Relaxed structures from a DFT study of GaN (P63mc) with B on 6.25% of the Ga sites (2.7×10²¹ cm⁻³); periodic array of neutral dopants, at the undoped r2SCAN lattice

They can include metastable forms, forms that only their symmetry keeps from distorting, and reference structures, such as a clean host or a free molecule. Many lattices were held, and may come from another functional.

A doped cell (Ga15BN16), relaxed in r2SCAN on the undoped crystal's lattice:
{"group": "P3m1", "cell": {"a": 6.368, "c": 10.369}, "sites": [["B", "1b", "1/3", "2/3", 0.4957], ["Ga", "1a", 0, 0, 0.2476], ["Ga", "1a", 0, 0, 0.7511], ["Ga", "1b", "1/3", "2/3", 0.0011], ["Ga", "3d", 0.0046, 0.5023, 0.2571], ["Ga", "3d", 0.0074, 0.5037, 0.7438], ["Ga", "3d", 0.3291, 0.1645, 0.4992], ["Ga", "3d", 0.3362, 0.1681, 0], ["N", "1a", 0, 0, 0.0587], ["N", "1a", 0, 0, 0.5632], ["N", "1b", "1/3", "2/3", 0.3383], ["N", "1b", "1/3", "2/3", 0.8139], ["N", "3d", 0.002, 0.501, 0.066], ["N", "3d", 0.0389, 0.5194, 0.5521], ["N", "3d", 0.3316, 0.1658, 0.3117], ["N", "3d", 0.3372, 0.1686, 0.8084]]}
